Crystal  Symmetry  System  Functional  Result  observed
Ba₅Bi₂OTe  No. 123  -  HSE06  unit-cell edge length a 5.238 angstrom; lattice parameter c 12.89 angstrom; volumetric mass density 5.861 g cm⁻³; mean nearest-neighbour (NN) spacing 3.170 angstrom  -
Be₂SnGePAs₃  No. 1  -  HSE06  unit-cell edge length a 5.440 angstrom; unit-cell parameter b 5.442 angstrom; lattice parameter c 6.681 angstrom; volumetric mass density 4.770 g cm⁻³; mean nearest-neighbour (NN) spacing 2.270 angstrom; min. Ge–1NN distance 2.360 angstrom  -
intermetallic RhCo₂Ni₈  No. 12  -  PBEsol  unit-cell edge length a 12.65 angstrom; unit-cell parameter b 3.488 angstrom; lattice parameter c 5.533 angstrom; volumetric mass density 9.722 g cm⁻³; mean nearest-neighbour (NN) spacing 2.432 angstrom; lattice parameter β (conventional cell) 105.1 °  -
BClBrI  No. 11  +0.5% (010) biaxial strain  HSE06+D3  unit-cell edge length a 6.749 angstrom; unit-cell parameter b 7.344 angstrom; lattice parameter c 6.785 angstrom; volumetric mass density 2.842 g cm⁻³; mean nearest-neighbour (NN) spacing 1.867 angstrom; min. Cl–1NN distance 1.728 angstrom  -
cesium gold iodide (Cs₃Au₂I)  No. 123  -  r2SCAN  unit-cell edge length a 4.412 angstrom; lattice parameter c 13.14 angstrom; volumetric mass density 5.971 g cm⁻³; mean nearest-neighbour (NN) spacing 3.784 angstrom  -
intermetallic Pt₅LiAg₂  No. 139  +1.5% (001) biaxial strain  r2SCAN  unit-cell edge length a 3.970 angstrom; lattice parameter c 15.64 angstrom; volumetric mass density 16.14 g cm⁻³; mean nearest-neighbour (NN) spacing 2.719 angstrom; min. Ag–1NN distance 2.807 angstrom; largest Ag–ligand distance in the first coordination shell 2.894 angstrom  -
InAl₅As₅Sb  No. 8  +0.8% strain applied along the [010] axis  HSE06  unit-cell edge length a 13.66 angstrom; unit-cell parameter b 4.150 angstrom; lattice parameter c 11.62 angstrom; volumetric mass density 4.158 g cm⁻³; mean nearest-neighbour (NN) spacing 2.485 angstrom; min. Al–1NN distance 2.425 angstrom  -
In₄AlP₃Sb₂  No. 44  pressurized to 4 GPa  HSE06  unit-cell edge length a 4.201 angstrom; unit-cell parameter b 4.230 angstrom; lattice parameter c 29.72 angstrom; volumetric mass density 5.173 g cm⁻³; mean nearest-neighbour (NN) spacing 2.549 angstrom; min. P–1NN distance 2.409 angstrom  -
C8H7BrO2Ru  P-1  at 6 GPa  r2SCAN+D3(BJ)  unit-cell edge length a 6.013 angstrom; unit-cell parameter b 6.985 angstrom; lattice parameter c 8.871 angstrom; volumetric mass density 2.987 g cm⁻³; mean nearest-neighbour (NN) spacing 1.224 angstrom; min. H–1NN distance 1.069 angstrom  C8H7BrO2Ru (P-1): a = 6.108, b = 6.854, c = 11.658 Å (single crystal, 150 K, single-crystal X-ray diffraction, on the paper's own axes)
NaCuMnSe2  Cm  +0.8% biaxial strain in the (001) plane  r2SCAN  unit-cell edge length a 7.141 angstrom; unit-cell parameter b 4.125 angstrom; lattice parameter c 7.105 angstrom; volumetric mass density 4.751 g cm⁻³; mean nearest-neighbour (NN) spacing 2.584 angstrom; min. Cu–1NN distance 2.502 angstrom  -
BiAs₇S₁₂  No. 6  +0.8% (010) biaxial strain  r2SCAN+D3(BJ)  unit-cell edge length a 11.09 angstrom; unit-cell parameter b 3.577 angstrom; lattice parameter c 11.44 angstrom; volumetric mass density 4.092 g cm⁻³; mean nearest-neighbour (NN) spacing 2.314 angstrom; min. As–1NN distance 2.249 angstrom  -
Sc2TaCo  Imm2  +2% biaxial strain in the (010) plane  r2SCAN  unit-cell edge length a 3.279 angstrom; unit-cell parameter b 4.692 angstrom; lattice parameter c 9.731 angstrom; volumetric mass density 7.315 g cm⁻³; mean nearest-neighbour (NN) spacing 2.627 angstrom; min. Co–1NN distance 2.442 angstrom  -
strontium manganese arsenide (SrMnAs)  No. 129  pressurized to 4.5 GPa  PBEsol  unit-cell edge length a 3.851 angstrom; lattice parameter c 8.147 angstrom; volumetric mass density 5.979 g cm⁻³; mean nearest-neighbour (NN) spacing 2.595 angstrom  -
copper zinc gallium telluride (Cu₂ZnGaTe₄)  No. 82  -1% strain applied along the [100] axis  r2SCAN  unit-cell edge length a 5.964 angstrom; lattice parameter c 12.07 angstrom; volumetric mass density 5.975 g cm⁻³; mean nearest-neighbour (NN) spacing 2.570 angstrom; min. Zn–1NN distance 2.631 angstrom; largest Zn–ligand distance in the first coordination shell 2.633 angstrom  -
Ca3Mg2Cu2P4  P-3m1  -  r2SCAN  unit-cell edge length a 4.106 angstrom; lattice parameter c 14.84 angstrom; volumetric mass density 3.218 g cm⁻³; mean nearest-neighbour (NN) spacing 2.591 angstrom  -
sodium lutetium niobium oxide (NaLu₂NbO₆)  No. 146  ordered, space group R3, 75% unlike pairs  HSE06  unit-cell edge length a 5.527 angstrom; lattice parameter c 14.85 angstrom; volumetric mass density 7.123 g cm⁻³; mean nearest-neighbour (NN) spacing 2.067 angstrom  -
Sr2Pd2Ag  Immm  -  PBEsol  unit-cell edge length a 4.603 angstrom; unit-cell parameter b 5.733 angstrom; lattice parameter c 8.945 angstrom; volumetric mass density 6.978 g cm⁻³; mean nearest-neighbour (NN) spacing 2.875 angstrom; d_min(Pd–any atom) 2.736 angstrom  -
intermetallic Mo₅Ni₄  No. 139  -  PBEsol  unit-cell edge length a 8.135 angstrom; lattice parameter c 3.564 angstrom; volumetric mass density 10.06 g cm⁻³; mean nearest-neighbour (NN) spacing 2.569 angstrom  -
thallium copper hafnium selenide (Tl₂Cu₂HfSe₄)  No. 12  -  r2SCAN  unit-cell edge length a 14.38 angstrom; unit-cell parameter b 3.904 angstrom; lattice parameter c 7.963 angstrom; volumetric mass density 8.097 g cm⁻³; mean nearest-neighbour (NN) spacing 2.641 angstrom; lattice parameter β (conventional cell) 109.0 °  -
Te2As2Se  R-3m  -  r2SCAN+D3(BJ)  unit-cell edge length a 3.948 angstrom; lattice parameter c 29.40 angstrom; volumetric mass density 6.077 g cm⁻³; mean nearest-neighbour (NN) spacing 2.799 angstrom  -
LuBiC3N6  R3  +2% biaxial strain in the (0001) plane  HSE06  unit-cell edge length a 6.606 angstrom; lattice parameter c 14.76 angstrom; volumetric mass density 4.502 g cm⁻³; mean nearest-neighbour (NN) spacing 1.410 angstrom; min. N–1NN distance 1.202 angstrom; largest N–ligand distance in the first coordination shell 1.244 angstrom  -
intermetallic WCo₂  No. 12  -  r2SCAN  unit-cell edge length a 8.092 angstrom; unit-cell parameter b 3.585 angstrom; lattice parameter c 5.144 angstrom; volumetric mass density 14.06 g cm⁻³; mean nearest-neighbour (NN) spacing 2.491 angstrom; lattice parameter β (conventional cell) 107.3 °  -
intermetallic Pt₇Ni₅  No. 25  -  PBEsol  unit-cell edge length a 2.695 angstrom; unit-cell parameter b 8.002 angstrom; lattice parameter c 7.400 angstrom; volumetric mass density 17.26 g cm⁻³; mean nearest-neighbour (NN) spacing 2.565 angstrom; min. Ni–1NN distance 2.533 angstrom  -
alpha-NbO₂  No. 88  -  r2SCAN  unit-cell edge length a 13.73 angstrom; lattice parameter c 5.989 angstrom; volumetric mass density 5.880 g cm⁻³; mean nearest-neighbour (NN) spacing 1.954 angstrom  a = 13.7, c = 5.99 Å (powder neutron diffraction), density = 5.9 g/cm³ (X-ray)